At the r2SCAN level, RuSrO5 (P-1, No. 2) shows a calculated VBM–CBM gap of 0.00 eV.
According to r2SCAN, the AlCo8Si4(0001) surface (R-3m, No. 166) has a surface energy of 2.21 J m⁻².
According to PBE0, Ir2TiBa4O12 (R-3m, No. 166) (remark: the magnetic order is undecided) has a magnetic moment of 0.00 μ_B/atom.
According to r2SCAN+rVV10, WTiZrS7 (P-1, No. 2) has a magnetic moment of 0.00 μ_B/atom.
Experiment gives SrCo2P2 (I4/mmm) a volume of 16.71 Å³/atom (diffraction). According to PBEsol, SrCo2P2 (I4/mmm) has an average volume per atom of 15.9 A^3/atom.
At the r2SCAN+U level, Cr2Nb3WO12 (I41md) shows an average volume per atom of 11.2 A^3/atom.
At the AMSET (on r2SCAN's bands) level, SbI2Cl (Pnma, No. 62) (light: 405, lifetime: 1, gap: HSE06, bands: semilocal) shows an electron mobility μ_n in the solar cell of 8.1 cm2/V·s and a μ_h in the photovoltaic cell of 3.2 cm2/V·s.
At the r2SCAN+rVV10 level, BiGeRuO7 (P-1, No. 2) shows an average volume per atom of 14.0 A^3/atom.